orthorhombic LaScO3 in Pnma, +1.6% biaxial strain in the (001) plane by hybrid DFT (HSE06) -> calculated band gap 5.9 eV [experiment: unstrained LaScO3 (Pnma): band gap = 6.0 eV (onset of optical conductivity)]
Rb3LuCl6 in #148 by SevenNet-0 (machine-learned potential) -> energy of formation -2.2 eV per atom
BaSr3SbBr5 in Imm2 by DFT-PBEsol (remark: without LO-TO splitting) -> top optical phonon 148 cm⁻¹
MgZnSe2 in #160, -1.2% (0001) biaxial strain by DFT-PBEsol -> energy relative to the unstrained cell 2.608 meV/atom, mean in-plane stress, positive in tension -1.256 GPa